DFT results

When MgSc2GeO6 [P-3m1, no. 164] (+1.6% (0001) biaxial strain) is calculated with DFT (r2SCAN) (remark: doubtful: differences from other cells or methods may come from unequal k-meshes, smearings or other settings; without LO-TO splitting), the highest Γ-point phonon frequency is 781 1/cm.

We ran r²SCAN+D3(BJ) on Sn2TeS6 [P-31m] and found that its average electron effective mass is 0.58 m0.

We ran r²SCAN+D3(BJ) on SnWMoS6 [Cm, no. 8] and found that its distance from sulfur to the closest atom in its first coordination shell is 2.354 Å and its maximum first-shell S–neighbour separation r_max is 2.624 Å.

When Ba3GeO [Imma, no. 74] is calculated with HSEsol+SOC, the atomic volume is 29.8 Å³/atom.

We ran MS-B86bl on AgF [P6_3/mmc, no. 194] (+1.2% (0001) biaxial strain) and found that its strain energy is 0.098 meV atom⁻¹ and its ⟨σ_∥⟩ (tension positive) is 0.351 GPa.

When BiSnSbTe4 [R3m, no. 160] is calculated with DD-PBE0, the calculated band gap E_g is 0.44 eV.

We ran DFT-PBEsol on Zr3N2 [R-3m, no. 166] (uniaxial strain ∥ [1-100]: +2.4%, transverse dimensions constant) (remark: without LO-TO splitting) and found that its highest Γ-point phonon frequency is 476 1/cm.

When InGa2AlAs4 [Pmm2, no. 25] (-0.8% (001) biaxial strain) is calculated with DFT-PBEsol, the strain energy is 0.980 meV atom⁻¹ and the ⟨σ_∥⟩ (tension positive) is -0.826 GPa.

We ran hybrid DFT (HSE06) on VPdSb [F-43m, no. 216] (under 2.5 GPa pressure) and found that its lowest Γ-point phonon frequency excluding acoustic modes (imaginary reported as negative) is 176.6 1/cm.

When MoNiSi2 [Cm, no. 8] is calculated with DFT (r2SCAN), the formation enthalpy is -0.24 eV/atom.

When Al5BN6 [P31m, no. 157] (+3% uniaxial deformation along [0001]) is calculated with PET-OMat-S+D3(BJ) (machine-learned potential), the strain energy is 9.993 meV atom⁻¹ and the applied uniaxial stress (σ > 0 for tension) is 11.28 GPa.

When LiCd2AlSe4 [I-42m, no. 121] is calculated with DFT-PBEsol, the lowest Γ-point phonon frequency excluding acoustic modes (imaginary reported as negative) is 52.45 1/cm, the one-third of the trace of the high-frequency dielectric tensor is 6.173 and the long-wavelength refractive index n_∞ averaged over polarisation directions is 2.485.

When CdZn3O4 [R3m, no. 160] (-1.6% (11-20) biaxial strain) is calculated with SevenNet-l3i5 (machine-learned potential) (remark: without LO-TO splitting), the highest Γ-point phonon frequency is 558 1/cm.

When CaNi3In2 [P6/mmm] is calculated with PET-OMat-S (machine-learned potential), the K_0 is 89 GPa.

We ran DFT (r2SCAN) on CdZn2Te3 [C2221] (remark: without LO-TO splitting) and found that its highest Γ-point phonon frequency is 183 1/cm.

We ran DFT-PBEsol on LiBeBi [P6_3mc, no. 186] and found that its average electron effective mass is 0.34 m0.

When SiSn [P6_3mc, no. 186] is calculated with DFT-PBEsol, the atomic volume is 26.9 Å³/atom.

When ScIn2N3 [P-3m1, no. 164] (-1.5% equibiaxial strain in (0001), other strain components zero) is calculated with hybrid DFT (HSE06), the calculated smallest direct gap is 2.388 eV.

We ran DFT-PBEsol on TiSiO4 [Cmmm] (at 15 GPa) and found that its calculated smallest direct gap is 1.083 eV.

When wurtzite GaSb is calculated with PET-OMat-S (machine-learned potential), the average lattice thermal conductivity at 300 K is 17.29 W/m-K, the κ_lat ⊥ c at 300 K is 17.17 W/m-K, the c-axis phonon thermal conductivity κ_ph at T = 300 K is 17.51 W/m-K and the κ_l,avg (300 K, no isotope scattering) is 17.57 W/m-K. Experiment gives GaSb (F-43m) a thermal conductivity of 40 W/(m K) (300 K). Experiment gives GaSb (zincblende, F-43m) a thermal conductivity of 0.35 W/(cm K) (300 K) and a thermal conductivity of 33 W/(m K) (298 K).

We ran DFT (LDA) on Li2NbBiO6 [R-3, no. 148] (remark: doubtful: it includes the strain energy of another functional's geometry) and found that its formation enthalpy is -2.23 eV/atom.

We ran PET-MAD-S 1.6 (machine-learned potential) on Pb3Ge2S3Se2 [R3m, no. 160] and found that its formation enthalpy is -0.46 eV/atom.

We ran PET-MAD-S 1.6 (machine-learned potential) on Cu2InGaO4 [P-6m2, no. 187] (remark: without LO-TO splitting) and found that its highest Γ-point phonon frequency is 730 1/cm.

When CsBeBr3 [Cmc21] is calculated with DFT (r2SCAN), the one-third of the trace of the high-frequency dielectric tensor is 2.792 and the long-wavelength refractive index n_∞ averaged over polarisation directions is 1.671.